First-principles data

[r²SCAN] potassium tantalum oxide KTaO3 in #65: lowest ω_opt(Γ) (< 0 if imaginary) = 40.98 cm⁻¹, orientation-averaged phonon thermal conductivity at room temperature = 6.899 W/(m K), directionally averaged lattice thermal conductivity at room temperature without isotope scattering = 6.918 W/(m K); vs experimental value: KTaO3 (Pm-3m): thermal conductivity = 13.1 W/(m K) (300 K)
[r²SCAN] RbK5P2 in P3m1: lowest ω_opt(Γ) (< 0 if imaginary) = 51.10 cm⁻¹
[optB88-vdW] zirconium tungsten sulfide ZrWS4 in #10: lowest ω_opt(Γ) (< 0 if imaginary) = 88.10 cm⁻¹
[LDA] V-Ni compound VNi in #65: lowest ω_opt(Γ) (< 0 if imaginary) = -86.62 cm⁻¹
[PBEsol] cadmium hafnium nitride CdHfN2 in #141: lowest ω_opt(Γ) (< 0 if imaginary) = -49.77 cm⁻¹
[Stillinger-Weber (force field)] cadmium mercury zinc selenide CdHgZnSe3 in #8: lowest ω_opt(Γ) (< 0 if imaginary) = 67.99 cm⁻¹
[r²SCAN] beta-Bi2Ti4O11, -2% biaxial strain parallel to (001): lowest ω_opt(Γ) (< 0 if imaginary) = -35.63 cm⁻¹
[HSE12s] Ba-Ag-Zn-In compound BaAgZnIn in #160: lowest ω_opt(Γ) (< 0 if imaginary) = 57.06 cm⁻¹